Calculated properties

Calculations on Mg2ZrTiO6 in C2/m with HSE06 yield an average of the 12 shortest interatomic distances from the Mg site of 2.686 Å.

Calculations on LaNiGa in C2/m with r2SCAN+rVV10 yield an atomic volume of 20.1 Å^3/atom. Measurements on LaNiGa (P21/c) find a volume of 20.64 Å³/atom (diffraction).

With LDA, we obtain for InCu in P63/mmc (remark: without LO-TO splitting) a top zone-centre optical mode of 256 1/cm.

With PET-OMAD-S (machine-learned potential), we obtain for ordered HgGe₀.₅Sn₀.₅Bi₂ in I4̄, no. 82 an atomic volume of 36.1 Å^3/atom.

Calculations on TaNi₃ in Fmmm, no. 69 with PBEsol yield a density of electronic states g(E) within roughly 0.4 eV on either side of the Fermi level of 0.447 states/eV per atom.

With r2SCAN+SOC, we obtain for B₅N₂Sb₂As in Cm, no. 8 an atomic volume of 11.8 Å^3/atom.

With PBEsol, we obtain for Hg₆SSe₄Te in P3m1, no. 156 an atomic volume of 29.2 Å^3/atom.

With optB86b-vdW, we obtain for IBr in Cmcm (remark: doubtful: it relaxed to a cell whose proportions differ from the given one's by over 8%) a lowest q = 0 optical phonon frequency ν_opt (minus sign if imaginary) of 34.15 1/cm.

With r2SCAN, we obtain for ordered In₀.₆Ga₀.₄As₀.₈Sb₀.₂ in R3m, no. 160 (remark: without LO-TO splitting) a top zone-centre optical mode of 250 1/cm.

With HSE06, we obtain for CrAg₃Te₄ in P4̄3m, no. 215 a calculated band gap Eg of 0.00 eV.

With PET-OMAD-S (machine-learned potential), we obtain for RbCdGaBr₆ in P312, no. 149 a bulk modulus of 16 GPa.

With PBEsol, we obtain for CaAuSb in P6₃mc, no. 186 a bulk modulus of 63 GPa.

Calculations on HfZrIn in P4/nmm with r2SCAN+SOC yield a density of electronic states g(E) within roughly 0.2 eV on either side of the Fermi level of 0.833 states/eV per atom.

With r2SCAN, we obtain for ordered Mg₀.₅Cd₀.₅Se in R3m, no. 160 (-3.6% axial strain in the [0001] direction) a calculated direct band gap of 1.860 eV.

With PBEsol, we obtain for TbRu₂B₂ in I4/mmm, no. 139 a c13 of 42.46 GPa, a c33 of 131.4 GPa, a c44 of 38.76 GPa, a maximum spin magnetic moment on a single atom of 5.956 μB, a ν_VRH of 0.183 and a polycrystalline longitudinal sound velocity of 4.158 km/s.

With r2SCAN, we obtain for Cd₄BiTeSBr in I4̄m2, no. 119 an E_f of -0.40 eV per atom.

Calculations on HgZnSe2 in P63mc with HISS yield a calculated direct band gap of 1.086 eV.

With r2SCAN+rVV10, we obtain for Zr₃Co₄Ge₄ in Immm, no. 71 (under biaxial strain of -1.6% in the (001) plane) an atomic volume of 14.3 Å^3/atom.

With r2SCAN, we obtain for Al3GaS3Se3 in R3 an atomic volume of 19.1 Å^3/atom.

Calculations on ordered PbSe₀.₅Te₀.₅ in Pmm2, no. 25 (+2.4% axial strain in the [010] direction) with HISS yield a calculated band gap Eg of 0.88 eV. Experimentally, unstrained PbSe0.5Te0.5 (alloy, Fm-3m) has a band gap of 0.3 eV (300 K, optical gap).

With PET-OMat-S (machine-learned potential), we obtain for CoSi₂ in I4/mcm, no. 140 an E_f of -0.34 eV per atom. Measurements on CoSi2 (Fm-3m) find a formation enthalpy of -24.6 kcal/mol (298 K).

Calculations on Ag5Cu in P4/mmm with PBEsol yield an E_f of 0.04 eV per atom.

Calculations on LaRh₂Pt₃ in Cmmm, no. 65 with r2SCAN yield an E_f of -0.68 eV per atom.

Calculations on Sn4SSeTe2 in R3m (at 3 GPa) with r2SCAN yield a lowest q = 0 optical phonon frequency ν_opt (minus sign if imaginary) of -31.38 1/cm.

With PET-OMat-S (machine-learned potential), we obtain for AgGaSn₂ in P4/mmm, no. 123 an atomic volume of 23.0 Å^3/atom.

With TM, we obtain for VHfTaC₃ in P3̄m1, no. 164 a density of electronic states g(E) within roughly 0.4 eV on either side of the Fermi level of 0.335 states/eV per atom.

Calculations on HfTiMoNi in P4mm with PBEsol yield an atomic volume of 15.4 Å^3/atom.

Calculations on Co₂RhNi₃Mg₆ in Immm, no. 71 (+2% biaxial strain in (001), no Poisson relaxation) with r2SCAN yield a calculated band gap Eg of 0.00 eV.

Calculations on Na₂AgScCl₆ in R3̄, no. 148 with PBEsol yield a c33 of 47.03 GPa, a c44 of 10.55 GPa, a highest zone-center phonon frequency of the computed cell of 285.9 1/cm, a mixing energy relative to Na₃ScCl₆ and Ag₃ScCl₆ in the R3̄ structure of 3.385 meV atom⁻¹, a ν_VRH of 0.371 and a polycrystalline longitudinal sound velocity of 3.915 km/s.

Calculations on Ta₂Ni₄Al₃Ge₃ in I4/mmm, no. 139 with MS-B86bl yield an atomic volume of 13.4 Å^3/atom.

Calculations on ordered Zr₀.₅Ti₀.₅Nb₂Mo₃ in C2/m, no. 12 with PBEsol yield a bulk modulus of 210 GPa.

With PBEsol, we obtain for RbNaAg2Se2Te4 in C2 an E_f of -0.29 eV per atom.